[the study of a defect (r2SCAN+rVV10, along one configuration coordinate)] CaMgAsI [R-3m], Li on Mg's site: HR factor of the defect = 12.2, acceptor emission bandwidth at RT = 0.35 eV
[r2SCAN meta-GGA] Ti13Ir8Sn3O3 [R-3m]: G = 74 GPa, Young's modulus = 198 GPa
[r2SCAN meta-GGA] monoclinic Na₃NbO₄ [C2/m]: V/N = 12.1 A^3/atom [lab value: volume = 12.16 Å³/atom (20 K, diffraction)]
[r2SCAN meta-GGA] orthorhombic Y₂CoRuGa₂ [Pmc2₁]: largest atomic magnetic moment = 1.46 Bohr magnetons, volume magnetization μ_0M = 0.00 T, abs((N_↑ − N_↓)/(N_↑ + N_↓)) at E_F = 0.00 %, energy change from FM to the most stable non-FM ordering = -36 meV per magnetic atom
[r2SCAN meta-GGA] cubic antiperovskite Ca₃AuN, neutral nitrogen vacancy, N-rich growth conditions: E_f = 2.37 eV
[HSEsol] Cu16Zn8InSn7HTe7Se24 [Cm]: heat of formation = -0.44 eV per atom
[r2SCAN meta-GGA] monoclinic CsAg₂I₃ [P2₁]: electronic dielectric permittivity ε_el (r2SCAN meta-GGA) = 4.23
[HSE06+D3] rhombohedral Ag₂HfCl₆ [R3̄]: V/N = 23.8 A^3/atom
[r2SCAN meta-GGA] cubic HfFe [Pm3̄m]: heat of formation = -0.13 eV per atom
[r2SCAN meta-GGA] monoclinic MgRu₁₆Zn₂Si [C2/m]: V/N = 13.9 A^3/atom
[HSE06 hybrid DFT] rhombohedral Li₂Mg₂O₃ [R3̄m]: calculated band gap = 6.52 eV
[r2SCAN meta-GGA] triclinic Li₂Ca₆YMg₂Co₄MnSi₈O₃₂ [P1]: density = 3.54 g/cm³, cohesive energy of the solid = 5.94 eV per atom
[r2SCAN meta-GGA] trigonal HfMo₂O₈ [P3̄m1]: electronic dielectric permittivity ε_el (r2SCAN meta-GGA) = 3.75
[r2SCAN+rVV10] Hg2ScIn3Sn2S12 [C2/m], (10-1) surface: E_surf = 0.52 J m-2
[r2SCAN+rVV10] cubic Cd₃Al₂F₁₂ [Ia3̄d]: heat of formation = -3.11 eV per atom
[r2SCAN+rVV10] trigonal Na₂Mo₆Se₃S₃ [P3̄]: heat of formation = -0.79 eV per atom
[r2SCAN meta-GGA] tetragonal Zn₂GeS₄ [I4̄2m]: heat of formation = -0.73 eV per atom
[HSE06 hybrid DFT] trigonal Sr₂Bi₃FeO₁₂ [P3̄1m]: calculated band gap = 2.79 eV
[r2SCAN+rVV10] NaLiSiB3 [R-3m]: magnetic moment = 0.00 μB per atom
[DFT (PBEsol)] (0001)-oriented rhombohedral Ag₄Cd₂Al₃ surface [R3m]: E_surf = 0.55 J m-2
[r2SCAN meta-GGA] Na2GaF5 [Cmcm], (001) surface: VBM depth below vacuum = 8.58 eV
[r2SCAN meta-GGA] (001)-oriented orthorhombic ScNiCu₂ surface [Pmmn], spin polarisation off: work function = 4.65 eV
[r2SCAN meta-GGA] ZnBe4S5 [P21]: magnetic moment = 0.00 μB per atom
[r2SCAN meta-GGA] Nd2Te3O12 [P-3m1]: G = 60 GPa, Young's modulus = 153 GPa